DFT results

r²SCAN+SOC predicts that a neutral Au-on-Sc antisite (8-fold site) in Sc3Pt2Au in P4/mmm (24-atom cell) has a D(E) averaged from about 0.4 eV below to about 0.4 eV above EF of 0.502 states/eV per atom.
DFT (r2SCAN) gives the tetragonal ordered Hf0.5Ti0.5N (001) surface in I41/amd (d_slab = 8.7 Å) a mean nearest-neighbour (NN) spacing of 2.109 Å, a separation of the film's two opposite outermost atomic planes of 6.703 Å and a minimum nearest-neighbour distance of 1.981 Å.
hybrid DFT (HSE06) predicts that the tetragonal Ti4CuBi2 (101) surface in I4/mcm (d_slab = 6.5 Å) has a calculated VBM–CBM gap of 0.00 eV.
DFT (r2SCAN) predicts that the (11-20) surface of PbGeTeO6 in P312 (10.2 Å film) has an E_surf of 1.00 J m⁻².
DFT (r2SCAN) gives tetragonal Ba2Sr2Cu in P4/mmm a lattice parameter a of 6.271 Å and a lattice parameter c of 6.407 Å.
hybrid DFT (HSE06) gives the L12 ScRh3 (111) surface (d_slab = 6.7 Å) a work function φ of 4.24 eV.
DFT (r2SCAN) predicts that the tetragonal Ti5S4 (110) surface in I4/m (d_slab = 6.6 Å) has a mean nearest-neighbour (NN) spacing of 2.448 Å, a separation of the film's two opposite outermost atomic planes of 4.296 Å and a minimum nearest-neighbour distance of 2.422 Å.
DFT (r2SCAN) gives the point defect I_S (site 1 of 2) in trigonal Zn3S2Te in P3m1 (5.56% I doping) a lattice parameter a of 4.030 Å, a lattice parameter c of 9.823 Å, a mean distance between the dopant and its 4 nearest neighbours of 2.821 Å and an atomic volume change ΔΩ/Ω0 of 2.709 %.
hybrid DFT (HSE06) predicts that the (110) surface of pyrite-type PbO2 in Pa-3 (5.7 Å film) has a calculated VBM–CBM gap of 0.95 eV. Experimentally, bulk PbO2 (β, P42/mnm) has an optical gap of 1.7 eV.
r²SCAN+rVV10 gives a 2D sheet of rhombohedral WS2 (3 monolayers) (remark: doubtful) an E_vac − E_VBM of 5.43 eV. Experimentally, WS2 (R3m) has an ionisation energy of 5.74 eV (film, 1 layer).
DFT (LDA) gives orthorhombic Au5Ag3In6Sn2 in Pmm2 a D(E) averaged from about 0.4 eV below to about 0.4 eV above EF of 0.326 states/eV per atom.
DFT (r2SCAN) predicts that the point defect Pb_Bi in tetragonal Pd6ZnBi in P4/mmm (substituted fraction x = 1/4) has a lattice parameter a of 4.008 Å, a lattice parameter c of 7.879 Å, a mean distance between the dopant and its 12 nearest neighbours of 2.872 Å and an atomic volume change ΔΩ/Ω0 of -0.192 %.
HSE06+D3 gives a 2D sheet of triclinic ZnPS3 in P-1 (2 monolayers) (remark: doubtful) a CBM effective mass of 0.63 m₀.
r²SCAN+SOC predicts that Ag substituting for Ti (3-fold site) in TiO in P-62m (1 in 18) has a D(E) averaged from about 0.4 eV below to about 0.4 eV above EF of 0.265 states/eV per atom.
HSEsol predicts that tetragonal CsAuC2 in P4/mmm has a calculated VBM–CBM gap of 2.84 eV.
HISS gives the rhombohedral Nb3N2 (10-11) surface in R-3c (d_slab = 6.5 Å) a calculated VBM–CBM gap of 0.00 eV.